Within HSE06, W₂Ru₇Co (P3m1, no. 156) is found to have a calculated energy band gap of 0.0 eV.
Within r2SCAN, Mn2Zr2CSn2 (I4/mmm) is found to have a net magnetization of 1.1 μB/atom.
Within PBEsol, LaCuGa3 (I4mm) (+2% uniaxial strain along [110], other dimensions held) (remark: doubtful) is found to have a uniaxial stress (+ tensile, − compressive) of 2.982 GPa.
Within PBEsol, La₂YBiTe₂ (Imm2, no. 44) (uniaxially strained by -1.2% along [001]) is found to have an atomic volume of 32 Å³/atom.
Within r2SCAN, TaW7 (C2/m) (-0.8% uniaxial strain along [100]) is found to have a lattice parameter a of 5.466 Å, a length of lattice vector b of 9.025 Å, a c of 5.288 Å, a theoretical density of 18.97 g/cm³, an average distance from each atom to its closest neighbor of 2.732 Å and a d_min(W–first shell) of 2.729 Å.
Within optPBE-vdW, MgIr₄Ga₃ (R3̄m, no. 166) (under 8 GPa pressure) is found to have a mean density of states in a window of roughly ±0.2 eV centred on E_F of 0.145 states/eV per atom.
Zr₃Fe₂Rh (P4/mmm, no. 123) was studied in LDA, where its atomic volume equals 16 Å³/atom.
Within mBEEF, Fe₂Ni₉Pb (P4/mmm, no. 123) (remark: doubtful: it includes the strain energy of another functional's geometry) is found to have a formation enthalpy of 0.0 eV atom⁻¹.
NiPdSe2 (Pnnm) was studied in r2SCAN, where its formation enthalpy equals -0.3 eV atom⁻¹.
Sn₂Te₃ (P1, no. 1) ((001)-plane biaxial strain: +1%, cell clamped out of plane) was studied in SOGGA, where its calculated energy band gap equals 0.2 eV.
Within DD-r2SCANH, pyrochlore Bi2Sn2O7 (Fd-3m) (+2% biaxial strain in the (110) plane, other dimensions held) is found to have a calculated min. direct gap of 4.549 eV.
Within r2SCAN+rVV10, Mo₄AlGeC₂ (P6̄m2, no. 187) ((101̄0) plane strained biaxially by +1.2%) is found to have a mean density of states in a window of roughly ±0.2 eV centred on E_F of 0.543 states/eV per atom, a strain energy of 4.617 meV per atom and an average in-plane stress (σ_xx + σ_yy)/2 (tensile > 0) of 4.573 GPa.
In₃AlN₂As₂ (P3m1, no. 156) was studied in r2SCAN+SOC, where its formation enthalpy equals -0.1 eV atom⁻¹.
Within r2SCAN, LaRh₂P (Cmmm, no. 65) is found to have a mean density of states in a window of roughly ±0.2 eV centred on E_F of 0.494 states/eV per atom.
CoPt₃ (P4/nmm, no. 129) was studied in PBEsol, where its net magnetization equals 0.5 μB/atom. Measurements on Co0.25Pt0.75 (Pm-3m) find a saturation moment per atom of 0.61 μB.
PbTe (P6₃/mmc, no. 194) (uniaxially strained by +1% along [0001]) was studied in SCAN, where its strain energy equals 0.489 meV per atom and its uniaxial stress (+ tensile, − compressive) equals 0.497 GPa.